Computed values

Within r²SCAN+rVV10, Bi3GeS6 (space group Cmc21) is found to have a V/N of 25.1 A^3/atom.

Within DFT-r2SCAN, the (110) surface of triclinic Na2Se2O7 (space group P-1) is found to have a specific surface energy of 0.23 J m-2.

cubic LiBa2RuO6 (space group Fm-3m) was studied in DFT-r2SCAN, where its E_f equals -2.09 eV/atom.

trigonal Hf2Ti3N4 (space group P-3m1) was studied in DFT-r2SCAN, where its B0 equals 242 GPa.

monoclinic LuGeO3Cl (space group C2/m) was studied in DFT-HSE06, where its net magnetization equals 0.00 Bohr magnetons per atom.

Within DFT-r2SCAN, orthorhombic Fe4GaAl3 (space group Pmmm) is found to have a G of 81 GPa and an E of 204 GPa.

Within r²SCAN+rVV10, orthorhombic Cs2LiTaTe4 (space group Fddd) is found to have a net magnetization of 0.00 Bohr magnetons per atom.

monoclinic Na2ZnSiO4 (space group Pc) was studied in DFT-r2SCAN, where its hydrostatic charge constant (dh) equals 2.1 pC/N, its max. piezoelectric shear coefficient d_shear equals 19.7 pC/N and its largest squared coupling factor of the thickness-shear mode equals 18.0 %.

Within DFT-r2SCAN, tetragonal BaLa2O2 (space group I4/mmm) (remark: only rough, in a semimetal) is found to have an intermediate principal plasma energy normalized to the largest of 0.96.

Within DFT-r2SCAN, L21 Co2ZrSn is found to have an intermediate principal plasma energy normalized to the largest of 1, a solar absorptivity of a planar surface of 54 %, a visible light transmission (VLT) at 200 nm film thickness of 0.00 %, a −ε1/ε2 at 555 nm of 0.00, a reflectivity at 555 nm of 49 % and a 555 nm reflectivity contrast between light polarizations of 0 points.

NaCa2OsO6 (space group P21) (gap: HSE06, wavelength: 365, period: 100, width: 30, height: 150) was studied in Meep, on r²SCAN, where its extinction ratio of the wire grid at 365 nm equals 16.3 dB and its wire-grid transmission for the passed polarisation at 365 nm equals 62 %.

hexagonal MgHg3In2 (space group P-6m2) was studied in DFT-r2SCAN, where its E_f equals -0.04 eV/atom.

tetragonal In2SiTe (space group I-42d) was studied in strained cells' levels (r²SCAN, without spin-orbit coupling), where its DP constant for holes equals 1.5 eV.

Within linear response in r²SCAN, YCoSi2 (space group Cmcm) is found to have an electron-phonon coupling strength of 0.48.

Within r²SCANh, of the electrons alone, at long wavelengths, chalcopyrite MgGeAs2 is found to have a Δn of 0.126 and an index of refraction of 3.049.

keithconnite (Pd20Te7) was studied in DFT-r2SCAN, where its B0 equals 124 GPa.

monoclinic Ca2RuGe2 (space group C2/m) was studied in r²SCAN+rVV10, where its E_f equals -0.63 eV/atom.

Within DFT-HSE06, LiBO2 (space group I-42d) is found to have a calculated energy band gap of 9.20 eV. Experiment gives LiBO2 (P21/c) an optical gap of 7.56 eV (vacuum-UV transmission cutoff).

Within DFT-r2SCAN, cubic Cr23C6 (space group Fm-3m) is found to have a B0 of 74 GPa.

Ca5Au4 (space group P21/c) was studied in r²SCAN+rVV10, where its B0 equals 49 GPa.

triclinic Na3LiTeO5 (space group P-1) was studied in DFT-r2SCAN, where its V/N equals 11.7 A^3/atom.

Within DFT-r2SCAN, triclinic Na4TeO5 (space group P-1) is found to have a B0 of 66 GPa.

orthorhombic YScO3 (space group Pnma) was studied in DFT-r2SCAN, where its E_f equals -3.86 eV/atom.

n = 2 Ruddlesden–Popper Sr3Ti2O7 (element: O, site: O1) was studied in BSE on r²SCAN, where its Bethe-Salpeter exciton binding energy Eb of the first O 1s absorption peak equals 0.1 eV and its O K-edge linear dichroism equals 2.57 Mb.

Within DFT-HSE06, monoclinic SrAgO2 (space group C2/m) is found to have an E_f of -1.43 eV/atom.

Mg4TeS3 (space group R3m) was studied in r²SCAN+rVV10, where its B0 equals 53 GPa.

Within DFT-r2SCAN, tetragonal Ho5BeS4 (space group I4/m) is found to have a mass density of 7.64 g/cm3 and a density of states at the Fermi level of 0.29 per eV per atom.

The (0001) surface of trigonal FeAlTeO6 (space group P-31c) was studied in r²SCAN+U (remark: may be polar), where its specific surface energy equals 2.74 J m-2.

Within DFT-r2SCAN, calcite-type TiBO3 is found to have a B0 of 192 GPa.

Within DFT-r2SCAN, tetragonal Sc4TiN5 (space group I4/mmm) is found to have a relative width of the superconducting gap distribution on the Fermi surface in r2SCAN, with any spin-orbit coupling correction of 352 %, a r2SCAN London penetration depth λL in the clean limit, including any SOC correction of 65 nm, an intrinsic coherence length ξ0 (r²SCAN, SOC-corrected where applicable) of 1002 nm, a product λ⟨ω²⟩ of EPC constant and mean square phonon frequency in r2SCAN, with any SOC correction of 732 meV² and a logarithmically averaged phonon energy ħω_log of 34.4 meV.

Ti3SnO (space group Pm-3m) was studied in DFT-r2SCAN, where its G equals 76 GPa and its E equals 191 GPa.

orthorhombic Sc4Sb3Se (space group Cmmm) was studied in r²SCAN+rVV10, where its mass density equals 5.42 g/cm3, its E_compound − E_competing phases equals 13 meV atom⁻¹, its E_coh equals 4.80 eV/atom and its density of states at the Fermi level equals 0.28 per eV per atom.